First-principles data

CuRu3Al2 [P-3m1, trigonal] was studied in PET-OMat-S (machine-learned potential), where its arithmetic mean of the Voigt and Reuss shear moduli equals 89.04 GPa, its VRH-averaged elastic modulus E equals 233.1 GPa, its elastic stiffness c11 equals 356.1 GPa, its elastic stiffness c12 equals 143.4 GPa, its elastic stiffness c13 equals 109.2 GPa and its elastic stiffness c33 equals 392.1 GPa.

gamma-iron was studied in MACE-MPA-0 (machine-learned potential) (remark: not the ground state), where its arithmetic mean of the Voigt and Reuss shear moduli equals 75.58 GPa, its VRH-averaged elastic modulus E equals 162.3 GPa, its elastic stiffness c11 equals 113.7 GPa, its elastic stiffness c12 equals 38.24 GPa and its elastic stiffness c44 equals 120.0 GPa. In the lab, it shows a Young's modulus of 120 GPa (austenite (fcc), 1185 K, dynamic technique), a C11 of 154 GPa (γ (fcc), single crystal, 1428 K, adiabatic, approximate), a C12 of 122 GPa (γ (fcc), single crystal, 1428 K, adiabatic, approximate) and a C44 of 77 GPa (γ (fcc), single crystal, 1428 K, adiabatic, approximate). In the lab, Fe (Im-3m) shows a shear modulus of 81.6 GPa (293 K).

Within PET-OMat-S (machine-learned potential), RuCoNi2Si8 [Cm, monoclinic] is found to have an arithmetic mean of the Voigt and Reuss shear moduli of 41.29 GPa and a VRH-averaged elastic modulus E of 113.9 GPa.

Within PET-MAD-S 1.6 (machine-learned potential), Pb2Si3Ge5 [I-4m2, tetragonal] is found to have an arithmetic mean of the Voigt and Reuss shear moduli of 31.55 GPa, a VRH-averaged elastic modulus E of 80.79 GPa, an elastic stiffness c11 of 107.7 GPa, an elastic stiffness c12 of 33.53 GPa, an elastic stiffness c13 of 44.68 GPa and an elastic stiffness c33 of 90.52 GPa.

Within PET-MAD-S 1.6 (machine-learned potential), Ta5Nb [P2/m, monoclinic] is found to have an arithmetic mean of the Voigt and Reuss shear moduli of 30.73 GPa and a VRH-averaged elastic modulus E of 85.47 GPa.

CdTiO3 (cadmium titanium oxide) [R3c, rhombohedral] was studied in r²SCAN, where its arithmetic mean of the Voigt and Reuss shear moduli equals 67.40 GPa, its VRH-averaged elastic modulus E equals 175.9 GPa, its elastic stiffness c11 equals 309.1 GPa, its elastic stiffness c12 equals 147.6 GPa and its elastic stiffness c13 equals 84.33 GPa. Experimentally, CdTiO3 (perovskite, Pnma) has a shear modulus of 98 GPa (isotropic aggregate).

ZrHf3Si4 [Pm, monoclinic] was studied in PET-OMAD-S (machine-learned potential), where its arithmetic mean of the Voigt and Reuss shear moduli equals 86.82 GPa, its VRH-averaged elastic modulus E equals 216.5 GPa, its Poisson's ratio from the Hill-averaged bulk and shear moduli equals 0.246, its longitudinal wave speed cL in a polycrystal equals 5.326 km/s, its aggregate shear-wave velocity VS equals 3.089 km/s and its θD from elastic constants equals 398.0 K.

ZrGeO4 (zirconium germanate) [Cmmm, orthorhombic] was studied in rigid-ion Morse (force field), where its arithmetic mean of the Voigt and Reuss shear moduli equals 135.2 GPa and its VRH-averaged elastic modulus E equals 348.4 GPa.

GeSi5 [P3m1, trigonal] (with the lattice vectors of SnSi5) was studied in PBEsol, where its arithmetic mean of the Voigt and Reuss shear moduli equals 55.93 GPa, its VRH-averaged elastic modulus E equals 128.6 GPa, its elastic stiffness c11 equals 142.1 GPa, its elastic stiffness c12 equals 25.10 GPa and its elastic stiffness c13 equals 17.12 GPa.

Within MACE-MPA-0 (machine-learned potential), LaAl2C [P6222] is found to have an arithmetic mean of the Voigt and Reuss shear moduli of 14.02 GPa, a VRH-averaged elastic modulus E of 39.96 GPa, an elastic stiffness c11 of 118.2 GPa, an elastic stiffness c12 of 108.3 GPa, an elastic stiffness c13 of 54.21 GPa and an elastic stiffness c33 of 136.1 GPa.

Heusler Co2FeIn [Fm-3m, cubic] was studied in SevenNet-0 (machine-learned potential), where its arithmetic mean of the Voigt and Reuss shear moduli equals 43.15 GPa, its VRH-averaged elastic modulus E equals 120.6 GPa, its elastic stiffness c11 equals 236.5 GPa, its elastic stiffness c12 equals 177.5 GPa, its elastic stiffness c44 equals 55.68 GPa and its Poisson's ratio from the Hill-averaged bulk and shear moduli equals 0.398.

Sc2YAlN4 [Cm, monoclinic] was studied in PET-OMat-S (machine-learned potential), where its arithmetic mean of the Voigt and Reuss shear moduli equals 113.4 GPa, its VRH-averaged elastic modulus E equals 277.5 GPa, its Poisson's ratio from the Hill-averaged bulk and shear moduli equals 0.224, its longitudinal wave speed cL in a polycrystal equals 8.294 km/s, its aggregate shear-wave velocity VS equals 4.949 km/s and its θD from elastic constants equals 717.6 K.

Within PBEsol, Cd2SeTe [R3m, rhombohedral] is found to have an arithmetic mean of the Voigt and Reuss shear moduli of 14.54 GPa, a VRH-averaged elastic modulus E of 39.46 GPa, an elastic stiffness c11 of 69.73 GPa, an elastic stiffness c12 of 35.77 GPa and an elastic stiffness c13 of 32.38 GPa.

Al3P2As [P3m1, trigonal] was studied in GFN1-xTB (tight binding), where its arithmetic mean of the Voigt and Reuss shear moduli equals 34.43 GPa, its VRH-averaged elastic modulus E equals 88.65 GPa, its elastic stiffness c11 equals 123.4 GPa, its elastic stiffness c12 equals 46.51 GPa, its elastic stiffness c13 equals 38.39 GPa and its elastic stiffness c33 equals 131.3 GPa.

hexagonal tungsten carbide [P-6m2, hexagonal] was studied in MACE-MPA-0 (machine-learned potential), where its arithmetic mean of the Voigt and Reuss shear moduli equals 255.9 GPa, its VRH-averaged elastic modulus E equals 655.1 GPa, its elastic stiffness c11 equals 833.6 GPa, its elastic stiffness c12 equals 306.1 GPa, its elastic stiffness c13 equals 313.0 GPa and its elastic stiffness c33 equals 942.7 GPa. When it is measured, the shear modulus is 265 GPa, the Young's modulus is 720 GPa (298 K), the C11 is 720 GPa (single crystal, ultrasonic pulse-echo), the C12 is 254 GPa (single crystal, ultrasonic pulse-echo), the C13 is 267 GPa (single crystal) and the C33 is 972 GPa (single crystal).

B2 CoFe [Pm-3m] was studied in EAM (force field), where its arithmetic mean of the Voigt and Reuss shear moduli equals 68.39 GPa, its VRH-averaged elastic modulus E equals 183.0 GPa, its elastic stiffness c11 equals 221.9 GPa, its elastic stiffness c12 equals 171.0 GPa, its elastic stiffness c44 equals 129.1 GPa and its Poisson's ratio from the Hill-averaged bulk and shear moduli equals 0.338.

Cd4TeSe2S [P-42m, tetragonal] was studied in PET-OMat-S+D3(BJ) (machine-learned potential), where its arithmetic mean of the Voigt and Reuss shear moduli equals 13.17 GPa, its VRH-averaged elastic modulus E equals 36.22 GPa, its elastic stiffness c11 equals 57.99 GPa, its elastic stiffness c12 equals 43.12 GPa, its elastic stiffness c13 equals 43.32 GPa and its elastic stiffness c33 equals 58.90 GPa.

TiMoSe4 [Imma, orthorhombic] was studied in PET-MAD-S 1.6 (machine-learned potential), where its arithmetic mean of the Voigt and Reuss shear moduli equals 45.28 GPa, its VRH-averaged elastic modulus E equals 108.0 GPa, its Poisson's ratio from the Hill-averaged bulk and shear moduli equals 0.193, its longitudinal wave speed cL in a polycrystal equals 4.450 km/s, its aggregate shear-wave velocity VS equals 2.745 km/s and its θD from elastic constants equals 325.9 K.

AlGaN2 [P4/mmm, tetragonal] was studied in PBEsol, where its arithmetic mean of the Voigt and Reuss shear moduli equals 184.0 GPa, its VRH-averaged elastic modulus E equals 442.9 GPa, its elastic stiffness c11 equals 545.5 GPa, its elastic stiffness c12 equals 28.24 GPa and its elastic stiffness c13 equals 173.5 GPa.

TiV [Pmmn] was studied in PET-MAD-S 1.6 (machine-learned potential), where its arithmetic mean of the Voigt and Reuss shear moduli equals 43.04 GPa, its VRH-averaged elastic modulus E equals 114.8 GPa, its Poisson's ratio from the Hill-averaged bulk and shear moduli equals 0.334, its longitudinal wave speed cL in a polycrystal equals 5.639 km/s, its aggregate shear-wave velocity VS equals 2.816 km/s and its θD from elastic constants equals 380.4 K. In the lab, TiV (alloy, Im-3m) shows a Debye temperature of 262 K (calorimetric, low-temperature specific heat).

Within MACE-MPA-0 (machine-learned potential), In5AlPSb5 [Cm, monoclinic] is found to have an arithmetic mean of the Voigt and Reuss shear moduli of 18.64 GPa, a VRH-averaged elastic modulus E of 49.07 GPa, a Poisson's ratio from the Hill-averaged bulk and shear moduli of 0.316, a HV (empirical estimate) of 2.815 GPa, a longitudinal wave speed cL in a polycrystal of 3.662 km/s and an aggregate shear-wave velocity VS of 1.900 km/s.

NbSiC2 [P3m1, trigonal] was studied in PET-OMat-S (machine-learned potential), where its arithmetic mean of the Voigt and Reuss shear moduli equals 61.94 GPa, its VRH-averaged elastic modulus E equals 167.3 GPa, its elastic stiffness c11 equals 316.4 GPa, its elastic stiffness c12 equals 100.9 GPa, its elastic stiffness c13 equals 118.0 GPa and its elastic stiffness c33 equals 380.1 GPa.

Within PET-OMat-S (machine-learned potential), Ca2CrNiO6 [P4/mmm, tetragonal] is found to have an arithmetic mean of the Voigt and Reuss shear moduli of 65.30 GPa, a VRH-averaged elastic modulus E of 167.5 GPa, an elastic stiffness c11 of 239.1 GPa, an elastic stiffness c12 of 64.51 GPa, an elastic stiffness c13 of 86.16 GPa and an elastic stiffness c33 of 202.7 GPa.

Within PET-OMAD-S (machine-learned potential), rhombohedral CsGeBr3 [R3m] is found to have an arithmetic mean of the Voigt and Reuss shear moduli of 9.30 GPa, a VRH-averaged elastic modulus E of 22.70 GPa, an elastic stiffness c11 of 27.65 GPa, an elastic stiffness c12 of 7.53 GPa, an elastic stiffness c13 of 8.21 GPa and an elastic stiffness c33 of 19.74 GPa.